First-principles data

Within r2SCAN meta-GGA, K2NiH4 (I4/mmm) (temperature: 300) is found to have a lattice thermal conductivity in its best direction at 300 K by the Boltzmann equation in r2SCAN of 3.89 W/(m K), a mean lattice thermal conductivity with one isotope of each element at 300 K by the Boltzmann equation in r2SCAN of 3.94 W/(m K), a share of the heat-carrying phonons' scattering that is by four-phonon collisions at 300 K by the Boltzmann equation in r2SCAN of 20.0 %, a free path beyond which half of the heat is carried at 300 K by the Boltzmann equation in r2SCAN of 15.0 nm, a lattice thermal conductivity along a at 300 K by the Boltzmann equation in r2SCAN of 3.86 W/(m K) and a lattice thermal conductivity along b at 300 K by the Boltzmann equation in r2SCAN of 3.86 W/(m K). ScP3O9 (Cc) was studied in r2SCAN meta-GGA, where its lattice thermal conductivity in its best direction at 300 K by the Boltzmann equation in r2SCAN equals 1.78 W/(m K). Within r2SCAN+rVV10, MgZnAsI (R-3m) (temperature: 300) is found to have a lattice thermal conductivity in its best direction at 300 K by the Boltzmann equation in r2SCAN of 2.66 W/(m K), a mean lattice thermal conductivity with one isotope of each element at 300 K by the Boltzmann equation in r2SCAN of 2.01 W/(m K), a share of the heat-carrying phonons' scattering that is by four-phonon collisions at 300 K by the Boltzmann equation in r2SCAN of 9.9 %, a free path beyond which half of the heat is carried at 300 K by the Boltzmann equation in r2SCAN of 14.3 nm, a lattice thermal conductivity along a at 300 K by the Boltzmann equation in r2SCAN of 2.66 W/(m K) and a lattice thermal conductivity along b at 300 K by the Boltzmann equation in r2SCAN of 2.66 W/(m K). Ge4Se (Immm) (temperature: 300) was studied in r2SCAN meta-GGA (remark: without scattering by electrons), where its lattice thermal conductivity in its best direction at 300 K by the Boltzmann equation in r2SCAN equals 16.88 W/(m K), its mean lattice thermal conductivity with one isotope of each element at 300 K by the Boltzmann equation in r2SCAN equals 11.07 W/(m K), its lattice thermal conductivity along a at 300 K by the Boltzmann equation in r2SCAN equals 4.81 W/(m K), its lattice thermal conductivity along b at 300 K by the Boltzmann equation in r2SCAN equals 16.88 W/(m K) and its lattice thermal conductivity along c at 300 K by the Boltzmann equation in r2SCAN equals 8.80 W/(m K). Within r2SCAN+rVV10, ScAsSe3 (R3m) (temperature: 300) is found to have a lattice thermal conductivity in its best direction at 300 K by the Boltzmann equation in r2SCAN of 2.84 W/(m K), a mean lattice thermal conductivity with one isotope of each element at 300 K by the Boltzmann equation in r2SCAN of 2.21 W/(m K), a share of the heat-carrying phonons' scattering that is by four-phonon collisions at 300 K by the Boltzmann equation in r2SCAN of 10.0 %, a free path beyond which half of the heat is carried at 300 K by the Boltzmann equation in r2SCAN of 22.0 nm, a lattice thermal conductivity along a at 300 K by the Boltzmann equation in r2SCAN of 2.84 W/(m K) and a lattice thermal conductivity along b at 300 K by the Boltzmann equation in r2SCAN of 2.84 W/(m K). Within r2SCAN+rVV10, YZr2Ni3InBi2 (Imm2) (temperature: 300) is found to have a lattice thermal conductivity in its best direction at 300 K by the Boltzmann equation in r2SCAN of 7.55 W/(m K), a mean lattice thermal conductivity with one isotope of each element at 300 K by the Boltzmann equation in r2SCAN of 6.92 W/(m K), a share of the heat-carrying phonons' scattering that is by four-phonon collisions at 300 K by the Boltzmann equation in r2SCAN of 3.0 %, a free path beyond which half of the heat is carried at 300 K by the Boltzmann equation in r2SCAN of 58.4 nm, a lattice thermal conductivity along a at 300 K by the Boltzmann equation in r2SCAN of 6.98 W/(m K) and a lattice thermal conductivity along b at 300 K by the Boltzmann equation in r2SCAN of 6.01 W/(m K). Within r2SCAN meta-GGA, thortveitite (Sc2Si2O7) (C2/m) (temperature: 300) is found to have a lattice thermal conductivity in its best direction at 300 K by the Boltzmann equation in r2SCAN of 10.61 W/(m K), a mean lattice thermal conductivity with one isotope of each element at 300 K by the Boltzmann equation in r2SCAN of 9.95 W/(m K), a share of the heat-carrying phonons' scattering that is by four-phonon collisions at 300 K by the Boltzmann equation in r2SCAN of 14.7 %, a free path beyond which half of the heat is carried at 300 K by the Boltzmann equation in r2SCAN of 48.1 nm, a lattice thermal conductivity along a at 300 K by the Boltzmann equation in r2SCAN of 10.13 W/(m K) and a lattice thermal conductivity along b at 300 K by the Boltzmann equation in r2SCAN of 9.11 W/(m K). Experiment gives it a thermal conductivity of 9.3 W/(m K) (polycrystal, 295 K, steady-state thermoreflectance). Li2BeSiS4 (I-4) (temperature: 300) was studied in r2SCAN meta-GGA, where its lattice thermal conductivity in its best direction at 300 K by the Boltzmann equation in r2SCAN equals 17.37 W/(m K), its mean lattice thermal conductivity with one isotope of each element at 300 K by the Boltzmann equation in r2SCAN equals 16.05 W/(m K), its share of the heat-carrying phonons' scattering that is by four-phonon collisions at 300 K by the Boltzmann equation in r2SCAN equals 7.9 %, its free path beyond which half of the heat is carried at 300 K by the Boltzmann equation in r2SCAN equals 82.9 nm, its lattice thermal conductivity along a at 300 K by the Boltzmann equation in r2SCAN equals 15.01 W/(m K) and its lattice thermal conductivity along b at 300 K by the Boltzmann equation in r2SCAN equals 15.01 W/(m K). Zn2InAsSe2 (Imm2) (temperature: 300) was studied in r2SCAN+rVV10, where its lattice thermal conductivity in its best direction at 300 K by the Boltzmann equation in r2SCAN equals 10.94 W/(m K), its mean lattice thermal conductivity with one isotope of each element at 300 K by the Boltzmann equation in r2SCAN equals 10.73 W/(m K), its share of the heat-carrying phonons' scattering that is by four-phonon collisions at 300 K by the Boltzmann equation in r2SCAN equals 13.1 %, its free path beyond which half of the heat is carried at 300 K by the Boltzmann equation in r2SCAN equals 159.8 nm, its lattice thermal conductivity along a at 300 K by the Boltzmann equation in r2SCAN equals 10.94 W/(m K) and its lattice thermal conductivity along b at 300 K by the Boltzmann equation in r2SCAN equals 10.84 W/(m K). NaLuF4 (P3) (temperature: 300) was studied in r2SCAN meta-GGA, where its lattice thermal conductivity in its best direction at 300 K by the Boltzmann equation in r2SCAN equals 2.65 W/(m K), its mean lattice thermal conductivity with one isotope of each element at 300 K by the Boltzmann equation in r2SCAN equals 2.21 W/(m K), its share of the heat-carrying phonons' scattering that is by four-phonon collisions at 300 K by the Boltzmann equation in r2SCAN equals 6.0 %, its free path beyond which half of the heat is carried at 300 K by the Boltzmann equation in r2SCAN equals 24.2 nm, its lattice thermal conductivity along a at 300 K by the Boltzmann equation in r2SCAN equals 1.99 W/(m K) and its lattice thermal conductivity along b at 300 K by the Boltzmann equation in r2SCAN equals 1.99 W/(m K). Cd2Ge2As3P (C2) was studied in r2SCAN+rVV10, where its lattice thermal conductivity in its best direction at 300 K by the Boltzmann equation in r2SCAN equals 7.33 W/(m K). Within r2SCAN meta-GGA, MgAlSiAs3 (C222_1) (temperature: 300) is found to have a lattice thermal conductivity in its best direction at 300 K by the Boltzmann equation in r2SCAN of 30.53 W/(m K), a mean lattice thermal conductivity with one isotope of each element at 300 K by the Boltzmann equation in r2SCAN of 27.48 W/(m K), a share of the heat-carrying phonons' scattering that is by four-phonon collisions at 300 K by the Boltzmann equation in r2SCAN of 10.6 %, a free path beyond which half of the heat is carried at 300 K by the Boltzmann equation in r2SCAN of 322.6 nm, a lattice thermal conductivity along a at 300 K by the Boltzmann equation in r2SCAN of 23.45 W/(m K) and a lattice thermal conductivity along b at 300 K by the Boltzmann equation in r2SCAN of 27.80 W/(m K). Within r2SCAN meta-GGA, AlSi2ON3 (P6_3/m) (temperature: 300, grain: 20) is found to have a lattice thermal conductivity in its best direction at 300 K by the Boltzmann equation in r2SCAN of 144.62 W/(m K), a mean lattice thermal conductivity with one isotope of each element at 300 K by the Boltzmann equation in r2SCAN of 65.66 W/(m K), a share of the heat-carrying phonons' scattering that is by four-phonon collisions at 300 K by the Boltzmann equation in r2SCAN of 2.8 %, a free path beyond which half of the heat is carried at 300 K by the Boltzmann equation in r2SCAN of 85.1 nm, a lattice thermal conductivity along a at 300 K by the Boltzmann equation in r2SCAN of 24.59 W/(m K) and a lattice thermal conductivity along b at 300 K by the Boltzmann equation in r2SCAN of 24.59 W/(m K). Within r2SCAN+rVV10, TlHg3Cd3GeSb3Se12 (R3) (temperature: 300) is found to have a lattice thermal conductivity in its best direction at 300 K by the Boltzmann equation in r2SCAN of 0.26 W/(m K), a mean lattice thermal conductivity with one isotope of each element at 300 K by the Boltzmann equation in r2SCAN of 0.22 W/(m K), a share of the heat-carrying phonons' scattering that is by four-phonon collisions at 300 K by the Boltzmann equation in r2SCAN of 21.1 %, a free path beyond which half of the heat is carried at 300 K by the Boltzmann equation in r2SCAN of 1.8 nm, a lattice thermal conductivity along a at 300 K by the Boltzmann equation in r2SCAN of 0.20 W/(m K) and a lattice thermal conductivity along b at 300 K by the Boltzmann equation in r2SCAN of 0.20 W/(m K). Within r2SCAN meta-GGA, PbNd3Sn3TaO14 (P2_1) is found to have a lattice thermal conductivity in its best direction at 300 K by the Boltzmann equation in r2SCAN of 1.55 W/(m K). Within r2SCAN+rVV10, LiCrO2 (Pnma) (temperature: 300, grain: 20) (remark: without scattering by spins) is found to have a lattice thermal conductivity in its best direction at 300 K by the Boltzmann equation in r2SCAN of 21.40 W/(m K), a mean lattice thermal conductivity with one isotope of each element at 300 K by the Boltzmann equation in r2SCAN of 16.25 W/(m K), a lattice thermal conductivity along a at 300 K by the Boltzmann equation in r2SCAN of 13.59 W/(m K), a lattice thermal conductivity along b at 300 K by the Boltzmann equation in r2SCAN of 21.40 W/(m K) and a lattice thermal conductivity along c at 300 K by the Boltzmann equation in r2SCAN of 12.94 W/(m K). Within r2SCAN meta-GGA, PdPtS2 (Pmmm) (temperature: 300) is found to have a lattice thermal conductivity in its best direction at 300 K by the Boltzmann equation in r2SCAN of 71.34 W/(m K), a mean lattice thermal conductivity with one isotope of each element at 300 K by the Boltzmann equation in r2SCAN of 57.38 W/(m K), a share of the heat-carrying phonons' scattering that is by four-phonon collisions at 300 K by the Boltzmann equation in r2SCAN of 9.0 %, a free path beyond which half of the heat is carried at 300 K by the Boltzmann equation in r2SCAN of 161.6 nm, a lattice thermal conductivity along a at 300 K by the Boltzmann equation in r2SCAN of 71.34 W/(m K) and a lattice thermal conductivity along b at 300 K by the Boltzmann equation in r2SCAN of 43.58 W/(m K). Within r2SCAN meta-GGA, KGaSi7Te12 (P1) (temperature: 300) is found to have a lattice thermal conductivity in its best direction at 300 K by the Boltzmann equation in r2SCAN of 0.39 W/(m K), a mean lattice thermal conductivity with one isotope of each element at 300 K by the Boltzmann equation in r2SCAN of 0.34 W/(m K), a share of the heat-carrying phonons' scattering that is by four-phonon collisions at 300 K by the Boltzmann equation in r2SCAN of 27.8 %, a free path beyond which half of the heat is carried at 300 K by the Boltzmann equation in r2SCAN of 18.0 nm, a lattice thermal conductivity along a at 300 K by the Boltzmann equation in r2SCAN of 0.31 W/(m K) and a lattice thermal conductivity along b at 300 K by the Boltzmann equation in r2SCAN of 0.35 W/(m K). Al2TiO5 (Pnma) (temperature: 300) was studied in r2SCAN meta-GGA, where its lattice thermal conductivity in its best direction at 300 K by the Boltzmann equation in r2SCAN equals 14.15 W/(m K), its mean lattice thermal conductivity with one isotope of each element at 300 K by the Boltzmann equation in r2SCAN equals 13.22 W/(m K), its share of the heat-carrying phonons' scattering that is by four-phonon collisions at 300 K by the Boltzmann equation in r2SCAN equals 6.0 %, its free path beyond which half of the heat is carried at 300 K by the Boltzmann equation in r2SCAN equals 108.2 nm, its lattice thermal conductivity along a at 300 K by the Boltzmann equation in r2SCAN equals 13.05 W/(m K) and its lattice thermal conductivity along b at 300 K by the Boltzmann equation in r2SCAN equals 14.15 W/(m K). Measurements on Al2TiO5 (orthorhombic, Cmcm) find a thermal conductivity of 2 W/(m K) (ceramic, 293 K). CaAlTiN3 (Cc) (temperature: 300) was studied in r2SCAN meta-GGA, where its lattice thermal conductivity in its best direction at 300 K by the Boltzmann equation in r2SCAN equals 18.23 W/(m K), its mean lattice thermal conductivity with one isotope of each element at 300 K by the Boltzmann equation in r2SCAN equals 16.34 W/(m K), its share of the heat-carrying phonons' scattering that is by four-phonon collisions at 300 K by the Boltzmann equation in r2SCAN equals 3.6 %, its free path beyond which half of the heat is carried at 300 K by the Boltzmann equation in r2SCAN equals 90.9 nm, its lattice thermal conductivity along a at 300 K by the Boltzmann equation in r2SCAN equals 14.79 W/(m K) and its lattice thermal conductivity along b at 300 K by the Boltzmann equation in r2SCAN equals 15.50 W/(m K). Within r2SCAN+rVV10, CdSeS (P2_13) (temperature: 300) is found to have a lattice thermal conductivity in its best direction at 300 K by the Boltzmann equation in r2SCAN of 2.12 W/(m K), a mean lattice thermal conductivity with one isotope of each element at 300 K by the Boltzmann equation in r2SCAN of 2.14 W/(m K), a share of the heat-carrying phonons' scattering that is by four-phonon collisions at 300 K by the Boltzmann equation in r2SCAN of 11.1 %, a free path beyond which half of the heat is carried at 300 K by the Boltzmann equation in r2SCAN of 27.1 nm, a lattice thermal conductivity along a at 300 K by the Boltzmann equation in r2SCAN of 2.12 W/(m K) and a lattice thermal conductivity along b at 300 K by the Boltzmann equation in r2SCAN of 2.12 W/(m K). 2H-MoSe2 (P6_3/mmc) (temperature: 300) was studied in r2SCAN+D4, where its lattice thermal conductivity in its best direction at 300 K by the Boltzmann equation in r2SCAN equals 52.54 W/(m K), its mean lattice thermal conductivity with one isotope of each element at 300 K by the Boltzmann equation in r2SCAN equals 38.61 W/(m K), its share of the heat-carrying phonons' scattering that is by four-phonon collisions at 300 K by the Boltzmann equation in r2SCAN equals 3.0 %, its free path beyond which half of the heat is carried at 300 K by the Boltzmann equation in r2SCAN equals 150.1 nm, its lattice thermal conductivity along a at 300 K by the Boltzmann equation in r2SCAN equals 52.54 W/(m K) and its lattice thermal conductivity along b at 300 K by the Boltzmann equation in r2SCAN equals 52.54 W/(m K). Experiment gives it a thermal conductivity of 30 W/(m K) (in the basal plane, 295 K, frequency-domain magneto-optical Kerr effect). K2Na2BeP2 (C2/m) (temperature: 300) was studied in r2SCAN meta-GGA, where its lattice thermal conductivity in its best direction at 300 K by the Boltzmann equation in r2SCAN equals 2.22 W/(m K), its mean lattice thermal conductivity with one isotope of each element at 300 K by the Boltzmann equation in r2SCAN equals 1.90 W/(m K), its share of the heat-carrying phonons' scattering that is by four-phonon collisions at 300 K by the Boltzmann equation in r2SCAN equals 10.0 %, its free path beyond which half of the heat is carried at 300 K by the Boltzmann equation in r2SCAN equals 18.8 nm, its lattice thermal conductivity along a at 300 K by the Boltzmann equation in r2SCAN equals 1.59 W/(m K) and its lattice thermal conductivity along b at 300 K by the Boltzmann equation in r2SCAN equals 2.22 W/(m K). Within r2SCAN+rVV10, β-GeS2 is found to have a lattice thermal conductivity in its best direction at 300 K by the Boltzmann equation in r2SCAN of 1.57 W/(m K).